First-principles data

| Formula | Space group | System | experiment | Theory | Remark | Maximum zone-center phonon frequency (no LO-TO splitting) [cm⁻¹] |
|---|---|---|---|---|---|---|
| ordered CdSe0.5Te0.5 | P3m1, trigonal | - | - | PBEsol | without LO-TO splitting | 183 |
| germanium monoselenide | - | 2D slab | - | LDA | without LO-TO splitting | 248 |
| KLaRu2O6 | P4/mmm, tetragonal | - | - | SevenNet-l3i5 (machine-learned potential) | without LO-TO splitting | 583 |
| AgCuHgI4 | P222 | +1.6% biaxial strain in the (100) plane | - | GFN1-xTB (tight binding) | without LO-TO splitting | 176 |
| B1 aluminum nitride | - | uniaxial [111] strain of +2%, laterally clamped | AlN (F-43m): highest zone-centre phonon = 646 cm⁻¹ (film, infrared spectroscopic ellipsometry) | PBEsol | without LO-TO splitting | 442 |
| EuSnNAs | P3m1, trigonal | - | - | SevenNet-0 (machine-learned potential) | without LO-TO splitting | 357 |
| ilmenite sodium antimonate | R-3, rhombohedral | (0001) in-plane biaxial strain of +1%, no out-of-plane cell relaxation | - | PBEsol | without LO-TO splitting | 628 |
| Zn3SSe2 | I-4m2, tetragonal | - | - | r2SCAN | without LO-TO splitting | 299 |
| In2GaAlSb4 | R3m, rhombohedral | - | - | SevenNet-l3i5 (machine-learned potential) | without LO-TO splitting | 255 |
| TiNbO4 | P-421m | - | - | MACE-MPA-0 (machine-learned potential) | without LO-TO splitting | 580 |
| rock-salt LaSb | Fm-3m | -1% biaxial strain in the (001) plane | - | PBE | without LO-TO splitting | 126 |
| ThCoAl4 | Cmcm | - | - | PET-OMat-S (machine-learned potential) | without LO-TO splitting | 408 |
| cubic strontium titanium oxide | Pm-3m, cubic | - | highest zone-centre phonon = 546.1 cm⁻¹ (cubic perovskite, single crystal, 300 K, FTIR reflectivity) | PBE | without LO-TO splitting | 510 |
| 3C-SiC | F-43m | +3% shear strain between [001] and [110] | unstrained SiC (3C (zinc blende), F-43m): highest zone-centre phonon = 797.5 cm⁻¹ (292 K, FTIR reflectance) | PBE | without LO-TO splitting | 793 |
| ordered Mg0.25Zn0.75O | Amm2, orthorhombic | -3% [010] uniaxial strain | - | PBE | without LO-TO splitting | 561 |
| MoAg | Cmmm | +2.4% uniaxial strain along [100], other dimensions held | - | PBEsol | without LO-TO splitting | 201 |